- NaSnN (P63mc), (11-20) surface, 8.3 Å film: DFT-PBEsol ionization potential (IP) 3.46 eV
- ordered AlSe₀.₅S₀.₅ (R3m, rhombohedral), sheet, 2 layers: PBEsol+D3 ionization potential (IP) 5.72 eV
- LiPd₂AsO₄ (P4/nmm, tetragonal): DFT-PBE CBM effective mass 0.56 m_0
- ordered GaTe₀.₅Se₀.₅, neutral Ga vacancy (V_Ga) (next to 1 Ga and 3 Te) in a sheet, 36-atom cell: DFT-PBEsol separation of the outermost nuclei along the surface normal 4.949 Å, average nearest-neighbor outward relaxation at the defect site -0.117 Å, maximum host-atom displacement 0.473 Å
- MoPtNi (Imm2, orthorhombic): DFT-PBE (remark: doubtful: it includes the strain energy of another functional's geometry) heat of formation -0.23 eV per atom
- ordered Cd₀.₂₅Hg₀.₅Zn₀.₂₅S (Cm, monoclinic): Stillinger-Weber (force field) minimum optical phonon frequency ω_min at the Γ point (imaginary modes negative) 62.27 cm^-1
- L12 Pd₃Fe, neutral Pd on the Fe site (Pd_Fe), 32-atom cell, Fe-rich: DFT-PBEsol formation energy 0.23 eV
- BaPtSi₃ (I4mm, tetragonal), Sr-on-Ba substitution (Sr_Ba), 1 in 5: DFT-PBEsol density of electronic states g(E) within roughly 0.4 eV on either side of the Fermi level 0.315 states/eV per atom
- HfTiNbN₃(110) (I4mm, tetragonal), 8.7 Å film: PET-OMat-S (machine-learned potential) surface energy σ 1.08 J/m²
- ordered AlTe₀.₅Se₀.₅, Bi-on-Se substitution (Bi_Se) in a sheet, 1 in 9: DFT-PBEsol (remark: doubtful) ionization potential (IP) 5.15 eV
- ScZnInO₄(112̄0) (R3m, rhombohedral), 8.5 Å film: DFT-r2SCAN electron affinity (EA) 3.17 eV
- YVAs₄(100) (Pmn2₁, orthorhombic), 5.3 Å film: DFT (LDA) ⟨dNN⟩ 2.513 Å, film thickness (nucleus to nucleus) 4.043 Å, closest atom–atom distance 2.386 Å
- ordered Zr₀.₅Ti₀.₅H (Pmmm, orthorhombic): r2SCAN+D3(BJ) density of electronic states g(E) within roughly 0.4 eV on either side of the Fermi level 0.534 states/eV per atom
- cubic barium tin oxide (Pm3̄m, cubic), neutral interstitial Sn (Snᵢ), 35-atom cell: DFT-PBEsol maximum host-atom displacement 1.171 Å
- Heusler Ru₂TiSn(110) (Fm3̄m, cubic), 6.6 Å film: DFT-PBEsol surface energy σ 2.28 J/m²
- Sn2SeTe (C2/m), sheet, 1 layer: DFT (LDA) ionization potential (IP) 4.40 eV
- wurtzite cadmium(II) telluride(101̄0) (P6₃mc, hexagonal), 8.1 Å film: DFT-PBE calculated direct band gap 1.382 eV [expt.: CdTe (P63mc): band gap 1.47 eV (film, UV-Vis absorption)]
- wurtzite CdSe (P63mc): DFT-PBEsol bulk elastic modulus 52 GPa [expt.: bulk modulus 53.4 GPa]
- Si₂CGe (Cm, monoclinic): PET-OMat-S (machine-learned potential) mean atomic volume 15.2 A^3/atom
- ordered Si₁.₅Ge₀.₅C(100) (I4̄m2, tetragonal), 4.9 Å film: revPBE+D3(BJ) calculated VBM–CBM gap 0.00 eV
- Ni4SiGe3 (P21/m): PET-OMat-S (machine-learned potential) G_VRH 54.97 GPa, polycrystalline Young's modulus (Hill) 145.8 GPa, frequency of the highest optical mode at Γ in the computed cell 362.0 cm^-1, Poisson's ratio (Voigt–Reuss–Hill average) 0.326, aggregate compressional wave velocity VP 5.325 km s⁻¹, polycrystalline transverse sound velocity 2.703 km s⁻¹
- silver diphosphide (AgP₂) (P2₁/c, monoclinic), (001)-oriented surface, 14.2 Å film: DFT-PBEsol surface energy σ 1.10 J/m²
- LiFe2ZnAs2 (Pmma), (110) surface, 3.8 Å film: DFT-PBEsol (remark: doubtful) surface energy σ 1.35 J/m²
- KHS (P21/m): DFT-PBEsol unit-cell edge length a 4.275 Å, cell length b 4.865 Å, c-axis length 6.494 Å, density 1.811 g/cm3, ⟨dNN⟩ 1.874 Å, β angle of the conventional unit cell 101.5 degrees [expt.: a = 4.306, b = 4.91, c = 6.538 Å (4 K, neutron powder diffraction, on the paper's own axes); KHS (B22, R-3m): density 1.71 g/cm³]